Simulation summary

According to DFT-LDA, Ge3Sn2S3Se7 in P3m1 (remark: doubtful: it includes the strain energy of another functional's geometry) has a formation energy of -0.26 eV per atom. At the HSE06 hybrid DFT level, Bi2SO5 in P1 (at 5 GPa) shows a calculated band gap of 3.15 eV. At the SevenNet-l3i5 (machine-learned potential) level, Ni2CoCuSn4 in P-3m1 shows an elastic stiffness coefficient c44 of 48.19 GPa, an isotropic Poisson ratio (VRH) of 0.412, a v_L (polycrystal) of 3.957 km s⁻¹, an isotropic aggregate V_S of 1.533 km s⁻¹ and a Debye temperature from elastic constants of 198.5 K. At the TASK level, ZnLiNaS2 in P3m1 (+0.75% biaxial strain in the (0001) plane) shows a calculated direct gap E_g,dir of 3.462 eV. When unstrained ZnLiNaS2 (alloy, P-3m1) is measured, the band gap is 3.41 eV (UV-Vis transmission). At the PET-OMat-S (machine-learned potential) level, NiCu4 in I4/mmm shows a bulk modulus of 155 GPa. At the B3PW91 level, MgCdSe2 in R3m shows a calculated band gap of 2.53 eV. According to N12-SX, Al2Mg6Sr in P4/mmm (-0.75% biaxial strain in the (001) plane) (remark: doubtful) has an electronic density of states near the Fermi level (within about 0.2 eV) of 0.310 states/eV per atom. At the DFT (PBEsol) level, MnFeNi4Ga2 in P4/mmm shows an electronic density of states near the Fermi level (within about 0.2 eV) of 0.761 states/eV per atom, an electron spin polarization in an energy window around E_F of -50.51 %, a highest spin magnetic moment among all atomic sites of 3.180 Bohr magnetons, a magnetocrystalline anisotropy per atom (positive favours an easy axis over an easy plane) of -0.062 meV atom⁻¹, a magnetocrystalline anisotropy energy density (positive for an easy axis) of -0.874 MJ/m³ and a μ_orb of the most magnetic element of 0.022 Bohr magnetons. According to PET-OMat-S (machine-learned potential), Al in Fm-3m has a volume of 16.4 Å3/atom. Measurements on Al (Fm-3m) find a volume of 16.41 Å³/atom (diffraction). According to HSE06+D3, C4H3FeO4P in Cc (remark: doubtful) has an electron band mass of 3.40 m_e. At the r2SCAN+D3(BJ) level, C4H5BrClN3 in P-1 (at 0.5 GPa) shows a volume of 11.4 Å3/atom. Experimentally, C4H5BrClN3 (P-1) at ambient pressure has a volume of 11.97 Å³/atom (158 K, diffraction). According to HSE03, Ti12CO3N2 in Cmm2 (at 5 GPa) has a calculated band gap of 0.00 eV. According to DFT (PBEsol), Nb2TiZr3Ge4 in Amm2 (+4.5% shear strain between [001] and [010]) has a calculated band gap of 0.00 eV. According to rVV10, thiourea (CH4N2S) phase VI (at 3 GPa) has an electron band mass of 1.70 m_e. At the r2SCAN meta-GGA level, Zr2WTi2C5 in R-3m (at 4 GPa) shows an electronic density of states near the Fermi level (within about 0.4 eV) of 0.226 states/eV per atom. At the HSE06 hybrid DFT level, LuBiC3N6 in R3 (+1% biaxial strain in the (0001) plane) shows a perpendicular strain ε_⊥ along the (0001) normal of -0.637 %. At the DFT (PBEsol) level, RuCoP2 in P21/m shows an electronic density of states near the Fermi level (within about 0.2 eV) of 0.399 states/eV per atom. According to BEEF-vdW, YF3 in P63/mmc has a harmonic mean of the directional hole effective masses of 2.568 m_e. According to DFT-LDA, NbAs2 in C2/m (started as C2) (remark: doubtful: it includes the strain energy of another functional's geometry) has a ΔE relative to C2/m of -0.07 meV atom⁻¹. At the HISS level, Al4SnRhSc in P4/mmm shows an electronic density of states near the Fermi level (within about 0.2 eV) of 0.233 states/eV per atom. According to MACE-MPA-0 (machine-learned potential), Sn7Au2Ca in I4/mmm (remark: without LO-TO splitting) has a highest optical phonon frequency at Γ of 138 cm⁻¹. According to HSEsol, TiTa2SiC4 in P3m1 (P3m1 order with 40% unlike pairs) has a calculated band gap of 0.00 eV. At the DFT-LDA level, W3Se4STe in Cm (at 4 GPa) shows a calculated band gap of 0.68 eV. At the PET-OMat-S (machine-learned potential) level, BiNiPdSrSb in P4/nmm shows a formation energy of -0.56 eV per atom. According to HSE06 hybrid DFT, Cu2ZnSnS4 in Pmn21 has an a-axis length of 7.651 angstrom, a b-axis length of 6.669 angstrom, a length of lattice vector c of 6.330 angstrom, a ρ of 4.518 g/cm3, an average nearest-neighbor distance ⟨d_NN⟩ of 2.337 angstrom and a shortest Zn–X distance (X in the first shell) of 2.347 angstrom. Experimentally, Cu2ZnSnS4 (tetragonal) has a density of 4.49 g/cm³ (directly measured). According to r2SCAN meta-GGA, Pd3PtMg2 in Cmmm (+2.25% biaxial strain in the (001) plane) has an a-axis length of 4.106 angstrom, a b-axis length of 12.49 angstrom, a length of lattice vector c of 3.643 angstrom, a ρ of 10.01 g/cm3, an average nearest-neighbor distance ⟨d_NN⟩ of 2.710 angstrom and a shortest Pd–X distance (X in the first shell) of 2.673 angstrom. At the DFT (PBEsol) level, HgCaAs in C2/m shows a bulk modulus of 52 GPa. According to MACE-MPA-0 (machine-learned potential), Ta2La3N5O2 in I4/mmm has a Hill shear modulus of 83.85 GPa, a modulus of elasticity (Hill average) of 218.1 GPa, an elastic stiffness coefficient c11 of 319.4 GPa, an elastic stiffness coefficient c12 of 110.8 GPa, an elastic stiffness coefficient c13 of 123.6 GPa and an elastic stiffness coefficient c33 of 288.0 GPa. At the DFT (PBEsol) level, Ru2CuAg3 in Amm2 (+1.5% biaxial strain in the (001) plane, other dimensions held) shows a magnetization M of 0.00 μ_B/atom. According to r2SCAN+rVV10, CoPtIr2Si5 in P3m1 has an electronic density of states near the Fermi level (within about 0.2 eV) of 0.396 states/eV per atom. At the DFT (PBEsol) level, Al4Pt9Ni3 in Amm2 shows a formation energy of -0.68 eV per atom. At the MS-PBEl level, NiHfGe in P4/nmm shows an electronic density of states near the Fermi level (within about 0.2 eV) of 0.449 states/eV per atom.